According to PBE+U, Ag3 Fe4 Mg1 O8 [C2/m, #12] has a largest spin moment on one atom of 4.260 μB.
At the PBE+U level, F6 Fe1 K1 Mg1 [Imma, #74] shows a largest spin moment on one atom of 4.430 μB.
At the GGA-PBE level, Hf2 In5 Ni2 Zr2 [P2/m, #10] shows a largest spin moment on one atom of 0.000 μB.
According to LDA, Mn1 Se2 Zn1 [C2/m, #12] (+1% (001) biaxial strain) has a largest spin moment on one atom of 4.451 μB.
According to GGA-PBEsol, rhombohedral BiFeO3 [R3c] (+2% biaxial strain in the (0001) plane) has a largest spin moment on one atom of 3.650 μB. As measured, unstrained BiFeO3 (R3c) has an ordered moment of 3.75 μB (for Fe).
According to RPBE, Mn2 S1 Te1 [Cm, #8] has a largest spin moment on one atom of 4.300 μB.
At the PBE+U level, LiCr3Zn2O8 [R-3m] shows a largest spin moment on one atom of 2.570 μB.
According to optB88-vdW+U, Mn4Se3Te [Pmm2] (-2.4% uniaxial strain along [100]) has a largest spin moment on one atom of 4.424 μB.
According to PBE+U, Al1 Cu8 Gd3 [P63/mmc, #194] has a largest spin moment on one atom of 7.000 μB.
According to LDA, manganese sulfide [Cmc21, #36] (uniaxial [100] strain of -1.5%) has a largest spin moment on one atom of 3.691 μB. In experiments on unstrained MnS (α, Fm-3m), the ordered moment is 5 μB (for Mn, low temperature, neutron diffraction).
According to RPBE, an ultrathin sheet of Nb1 S4 Ti1 has a largest spin moment on one atom of 0.327 μB.
According to GGA-PBE, FeRh4SnGe2 [Pbam] has a largest spin moment on one atom of 2.710 μB.
At the GGA-PBE level, V3MoRu2B [Fd-3m] shows a largest spin moment on one atom of 0.000 μB.
At the r²SCAN level, Ge2 La1 Mn1 O7 [Cmme, #67] shows a largest spin moment on one atom of 3.740 μB.
According to rev-vdW-DF2, CrBr3 [R-3] has a largest spin moment on one atom of 2.905 μB. In experiments on it, the ordered moment is 2.74 μB (for Cr, extrapolated to 0 K, by neutron diffraction, on a powder).
According to GGA-PBE, O8 Ti3 V1 [Cm, #8] (-0.5% (001) biaxial strain) has a largest spin moment on one atom of 0.701 μB, an energy relative to the unstrained cell of 0.532 meV/atom and a mean in-plane stress, positive in tension of -1.310 GPa.